DFT results

Within PET-OMat-S (machine-learned potential), HfZrTi2Ge2Si6 (C2) is found to have a transverse wave speed c_T in a polycrystalline solid of 3.824 km/s and a Debye temperature derived from elastic moduli of 501.2 K.
A two-dimensional (2D) nanosheet of delta-GaSe (2-layer-thick film) was studied in PBE0@PBE, where its conduction band minimum below the vacuum level equals 3.3 eV. As measured, GaSe (phase not stated) has an electron affinity of 3.35 eV.
trigonal GaAlN2 (P3m1, trigonal) was studied in DFT-PBE, where its mean atomic volume equals 11 Å3/atom.
Within DFT-PBE, a two-dimensional (2D) nanosheet of Sc3Sb3Se2STe6 (remark: doubtful: it includes the strain energy of another functional's geometry) is found to have an enthalpy of mixing from the two-dimensional end members ScSbSeTe2 and ScSbSTe2 of the same structure type of 0.216 meV/atom.
Within DFT-r2SCAN, a neutral phosphorus monovacancy in tetragonal KNiPS4 (P4_2/mnm, tetragonal) (simulation box of 28 atoms) is found to have a mean radial displacement of the defect's first coordination shell (positive outward) of -0.322 Å and a maximum host-atom displacement of 1.618 Å.
The (001) surface of Li (Fm-3m) (17.2 Å film) was studied in DFT (LDA), where its density of states within about 0.2 eV of the Fermi energy equals 0.499 states/eV per atom.
Within PBE+D3(BJ), a neutral sulfur monovacancy (site 2 of 4) in orthorhombic NbW3S8 (Pmm2, orthorhombic) (24 atoms per supercell, pure elements as reference) is found to have a ΔE_f of 3.1 eV.
The (11-20) facet of trigonal Cd2PCl (P3m1, trigonal) (d_slab = 4.3 Å) was studied in DFT (LDA), where its IP equals 5.9 eV.
A neutral H interstitial in rock-salt SnSb (Fm-3m) (32-atom cell, Sb-rich) was studied in DFT-PBEsol, where its ΔE_f equals 0.8 eV.
A neutral zirconium monovacancy in orthorhombic ZrTiSi4 (F222, orthorhombic) (simulation box of 36 atoms) was studied in DFT-PBE, where its mean radial displacement of the defect's first coordination shell (positive outward) equals -0.099 Å and its maximum host-atom displacement equals 0.236 Å.
Within rev-vdW-DF2, the (0001) surface of D019 WIr3 (P63/mmc) (4.4 Å film) (remark: doubtful: it includes the strain energy of another functional's geometry) is found to have a surface formation energy of 3.0 J m-2.
Chlorine replacing sulfur (site 4 of 5) in trigonal Nb4S5Se3 (P3m1, trigonal) (x_Cl = 6.67%) was studied in PBE+D3(BJ) (remark: doubtful: the average over energy may be far from the value at the Fermi level itself, and can even change the other way), where its density of states within about 0.4 eV of the Fermi energy equals 0.673 states/eV per atom.
Oxygen replacing nitrogen (site 2 of 2) in trigonal MoN (P31c, trigonal) (substituted fraction x = 1/16) was studied in DFT-PBE (remark: doubtful: it includes the strain energy of another functional's geometry), where its substitution energy E_sub equals -0.9 eV.
The (110) facet of vacancy-ordered double perovskite Cs2SnCl6 (d_slab = 11.0 Å) was studied in PET-MAD-S 1.6 (machine-learned potential), where its surface formation energy equals 0.1 J m-2.
A neutral S vacancy (next to 2 Si and 1 Sn) in SnSiS2Se2 (Pm) (24-atom cell, from the pure elements) was studied in PBE+D3, where its ΔE_f equals 1.3 eV.
Within SevenNet-0 (machine-learned potential), hexagonal HfZr (P-6m2, hexagonal) is found to have an E_f of 0.0 eV/atom.
Within PET-MAD-S 1.6 (machine-learned potential), the (001) facet of cubic RuSe2 (d_slab = 5.9 Å) is found to have a surface formation energy of 1.1 J m-2.
Within DFT (LDA), a neutral oxygen monovacancy (next to 5 Mg and 1 Zn) in monoclinic Mg4ZnO5 (C2/m, monoclinic) (30 atoms per supercell, pure elements as reference) (remark: doubtful: it includes the strain energy of another functional's geometry) is found to have a ΔE_f of 6.5 eV.
tetragonal PtMn (P4/mmm, tetragonal) was studied in DFT-r2SCAN, where its magnetic moment equals 2.3 Bohr magnetons per atom.
Within DFT-r2SCAN, tetragonal ScNi2Si2 (I4/mmm, tetragonal) is found to have a density of states within about 0.4 eV of the Fermi energy of 0.610 states/eV per atom.
Within RPBE, a (010) film of Cu2Al3 (about 9 Å thick ({331} on the underlying cubic axes), with In for the outermost Al) is found to have a density of states within about 0.2 eV of the Fermi energy of 0.364 states/eV per atom.
SnSi5C4Ge2 (P3m1) was studied in PBE+D3(BJ), where its density of states within about 0.4 eV of the Fermi energy equals 0.169 states/eV per atom.
rhombohedral Cd2Zn3S3Se2 (R3m, rhombohedral) was studied in Stillinger-Weber (force field), where its B_0 equals 73 GPa.
tetragonal Ca3BN3 (P4/mmm, tetragonal) was studied in SevenNet-l3i5 (machine-learned potential), where its E_f equals -1.1 eV/atom.
The (100) surface of D023 HfAl3 (I4/mmm) (4.0 Å film) was studied in r2SCAN+rVV10 (remark: doubtful: it includes the strain energy of another functional's geometry), where its surface formation energy equals 2.0 J m-2.
orthorhombic CrSBr (Pmmn, orthorhombic) was studied in rev-vdW-DF2, where its max. atomic spin moment m_s equals 2.887 μ_B. When CrSBr (Pmmn) is measured, the ordered moment is 3.09 μB (orthorhombic FeOCl-type, for Cr, 1.8 K, neutron powder diffraction).
The (11-20) facet of rhombohedral Al4P3Sb (R3m, rhombohedral) (d_slab = 9.9 Å) was studied in DFT-r2SCAN (remark: doubtful: it includes the strain energy of another functional's geometry), where its surface formation energy equals 0.8 J m-2.
Within DFT-PBE, the (001) surface of rutile-type ZrO2 (P42/mnm) (8.1 Å film) (remark: doubtful: it includes the strain energy of another functional's geometry) is found to have a surface formation energy of 1.8 J m-2. As measured, ZrO2 (phase not stated) has a mean surface energy of 0.6 J/m².
A two-dimensional (2D) nanosheet of Ga3Te2S was studied in DFT-PBE, where its conduction band minimum below the vacuum level equals 3.8 eV.
Within SevenNet-0 (machine-learned potential), a neutral rhodium-on-ruthenium antisite (next to 12 Ru) in hexagonal Ru3Rh (P-6m2, hexagonal) (36-atom simulation cell, Ru-rich chemical potentials) is found to have a ΔE_f of -0.4 eV.
Gold replacing platinum (next to 2 Ag, 4 Al, 4 Cu and 2 Pt) in monoclinic Pt5AgCu3Al3 (P2/m, monoclinic) (x_Au = 10%) was studied in DFT-PBEsol, where its density of states within about 0.4 eV of the Fermi energy equals 0.251 states/eV per atom.
P substituting for Ge in GeSi5 (P-1) (1 in 4) was studied in PET-OMat-S (machine-learned potential), where its substitution energy E_sub equals 0.1 eV.